AlB2N3 [No. 42] by rVV10 → volume per atom 10.5 Å³ per atom
SnC7 [P-43m], on the lattice of GeC7 by DFT (LDA) → calculated lowest direct bandgap 1.349 eV
GeN2OSi [No. 9], +0.5% biaxial strain in the (100) plane by PET-OMAD-S (machine-learned potential) → volume per atom 13.0 Å³ per atom
Be2CLi2S [No. 99] by GW (G0W0 from LDA) → calculated VBM–CBM gap 2.38 eV
Mn2ZrTiO6 [R3] by DFT (LDA) (remark: not the ground state) → maximum spin magnetic moment on a single atom 4.704 μ_B
NiZnGa4 [C2/m], -2.25% biaxial strain in the (001) plane by DFT-PBEsol → electronic density of states near the Fermi level (within about 0.2 eV) 0.320 states/eV per atom, average in-plane stress (tensile positive) -3.500 GPa
2H-silicon carbide, -1.5% uniaxial strain along [0001] by DFT (LDA) → lowest q = 0 optical phonon frequency ν_opt (minus sign if imaginary) 263.8 cm-1
LiH [Fm-3m], -3% biaxial strain in the (111) plane by GW (G0W0 from PBE) → calculated VBM–CBM gap 4.77 eV
rutile-type silica by DFT-PBEsol (remark: doubtful: it includes the strain energy of another functional's geometry) → heat of formation -2.82 eV/atom; vs experiment: formation enthalpy -874.4 kJ/mol (stishovite, 298 K)
CoFe6Pt [No. 123], -0.8% biaxial strain in the (100) plane by PW91 → net spin moment 2.24 μ_B/atom
MoTi [No. 221] by WC → volume per atom 15.5 Å³ per atom
lead tungstate [No. 141] by DFT (LDA) (remark: doubtful: it includes the strain energy of another functional's geometry) → heat of formation -2.09 eV/atom; vs experiment: PbWO4 (I41/a): formation enthalpy -1121 kJ/mol (298 K)
GeO8Si2Sn [No. 35], -3% biaxial strain in the (001) plane, other dimensions held by LAK → harmonic average of the effective mass of holes over crystal directions 1.363 m_e, E_strain 32.89 meV/atom, average in-plane stress (tensile positive) -19.60 GPa
MoSeTe [P3m1], P3m1 order with 14% unlike pairs by rev-vdW-DF2 → heat of formation -0.42 eV/atom
MoN2Ti [No. 166] by PET-OMAD-S (machine-learned potential) → Voigt–Reuss–Hill shear modulus 117.7 GPa, Young's modulus (Voigt–Reuss–Hill average) 311.8 GPa, elastic stiffness coefficient c11 440.7 GPa, elastic stiffness coefficient c12 200.9 GPa, elastic stiffness coefficient c13 249.8 GPa, elastic stiffness coefficient c33 381.4 GPa
HgInGaTe4 [I-4], +2.25% biaxial strain in the (001) plane by DFT-PBE → calculated lowest direct bandgap 0.589 eV
Al2Ga3Sb5 [No. 44] by vdW-DF-C09 (remark: doubtful) → electron effective mass m* 0.04 m_e
AlN5Sc4 [No. 166] by DFT-PBE → cell parameter a 3.142 Å, unit cell dimension c 38.32 Å, ρ_calc 4.209 g/cm^3, mean nearest-neighbour distance 2.209 Å, shortest N–neighbor distance in the first coordination shell 2.138 Å, longest N bond length in the first coordination shell 2.241 Å
A-type yttrium oxide [No. 164], +1% biaxial strain in the (11-20) plane by PBE+SOC → calculated VBM–CBM gap 4.22 eV; vs experiment: unstrained Y2O3 (cubic, Ia-3): band gap 5.6 eV
gallium telluride, sheet by HSE06@PBE → E_vac − E_CBM 3.49 eV
m-zirconia, at 7.5 GPa by DFT-PBEsol → calculated VBM–CBM gap 3.97 eV; vs experiment: ZrO2 (P21/c) at ambient pressure: band gap 5.5 eV
MnFePtNi5 [Immm] by PW91 → net spin moment 1.21 μ_B/atom
RbKPtI6 [F-43m], +0.75% uniaxial strain along [111] by DFT-PBEsol (remark: doubtful: the gap is so narrow that the bands may be inverted) → harmonic average of the effective mass of holes over crystal directions 0.723 m_e
AlGaIn2O6 [No. 8], +1% biaxial strain in the (001) plane by DFT (LDA) → calculated VBM–CBM gap 1.32 eV
Ge2SbScTe5 [No. 156] by rev-vdW-DF2 → volume per atom 29.2 Å³ per atom
Rb4Cl3Br [Pmmm], on the lattice of Cs4Cl3Br by WC → calculated VBM–CBM gap 4.20 eV
GaN3Sc2 [No. 139], -3.6% uniaxial strain along [001] by DFT-PBEsol → volume per atom 10.6 Å³ per atom
AgErNi4 [No. 216], -1% biaxial strain in the (001) plane by PET-OMat-S (machine-learned potential) → volume per atom 13.8 Å³ per atom
zirconium germanate [No. 119], +4.5% biaxial strain in the (110) plane by DFT (LDA) → E_strain 32.96 meV/atom, average in-plane stress (tensile positive) 9.641 GPa
GeO6Si2 [No. 21] by DFT-PBE → heat of formation -2.35 eV/atom
Hg2Cd2S3Se [P3m1], -1.5% biaxial strain in the (11-20) plane by DFT-r2SCAN → strain perpendicular to the (11-20) plane 1.790 %
D022-Ga3Ti, +1.6% biaxial strain in the (100) plane by DFT (LDA) → electronic density of states near the Fermi level (within about 0.2 eV) 0.351 states/eV per atom, average vF 5.616 10⁵ m/s